DFT results

formula & space group & system & method & volume [Å³/atom] & experiment \\
\hline
ZnYGaSn & Pmmm, no. 47 & - & r2SCAN+rVV10 & 20.5 & - \\
Ba$_2$MgS$_2$Br$_2$ & I4/mmm, no. 139 & - & SevenNet-0 (machine-learned potential) & 30.6 & - \\
MnPtNi$_4$ & Cmmm, no. 65 & uniaxial [100] strain of -0.75% & r2SCAN & 11.9 & - \\
RhPb$_2$ & Fm$\bar{3}$m, no. 225 & - & PBEsol & 23.6 & RhPb2 (I4/mcm): volume 21.64 Å³/atom (diffraction) \\
SrLaPt2As2 & P-3m1 & - & vdW-DF3-opt2 & 23.0 & - \\
Tl$_2$Ga$_2$AlAs$_5$ & I$\bar{4}$m2, no. 119 & - & HSE06 & 25.7 & - \\
BeZn$_3$S$_4$ & P$\bar{4}$m2, no. 115 & - & PET-OMAD-S (machine-learned potential) & 17.9 & - \\
Zn$_5$S$_2$Se$_2$Te & R3m, no. 160 & under biaxial strain of +1.5% in the (10$\bar{1}$0) plane & SG4 & 22.5 & - \\
PrAgO & P4/nmm, no. 129 & - & MACE-MPA-0 (machine-learned potential) & 20.9 & - \\
CsAlSeS & Ama2, no. 40 & uniaxial [001] strain of +1% & MACE-MPA-0 (machine-learned potential) & 37.2 & - \\
Nb2S & P4/nmm & - & GFN1-xTB (tight binding) & 16.9 & - \\
BeSiAs$_2$ & Pna2$_1$, no. 33 & - & HISS & 18.7 & - \\
Al$_3$AsSb$_2$ & I$\bar{4}$m2, no. 119 & - & PET-OMAD-S+D3(BJ) (machine-learned potential) & 26.1 & - \\
Ag$_2$HgSiS$_3$Se & Cm, no. 8 & - & PBEsol & 22.4 & - \\
CaGe$_4$O$_9$ & C2, no. 5 & under biaxial strain of -0.5% in the (010) plane & MACE-MPA-0 (machine-learned potential) & 12.5 & - \\
Ba$_2$Ag$_2$SeTeF$_2$ & P4mm, no. 99 & - & HISS+SOC & 23.8 & - \\
KCs$_4$CuO$_2$Se & P4/mmm, no. 123 & - & PBEsol & 33.4 & - \\
HfCu$_4$Zn & F$\bar{4}$3m, no. 216 & - & PBEsol & 13.2 & - \\
BaPtSn$_2$ & R$\bar{3}$m, no. 166 & - & MACE-MPA-0 (machine-learned potential) & 28.9 & - \\
KLiPdCl$_6$ & P312, no. 149 & under biaxial strain of -2.4% in the (11$\bar{2}$0) plane & r2SCAN & 26.1 & - \\
Ta2AuMg & P4/mmm & - & PBEsol & 17.8 & - \\
β-SrCN2 & R-3m & at 8 GPa & PET-OMat-S (machine-learned potential) & 15.7 & SrCN2 (R-3m) at ambient pressure: volume 17.12 Å³/atom (293 K, diffraction) \\
VB$_4$ & C2/m, no. 12 & - & HSE06 & 7.7 & - \\
Zn6SeTe5 & P-4m2 & - & r2SCAN & 27.5 & - \\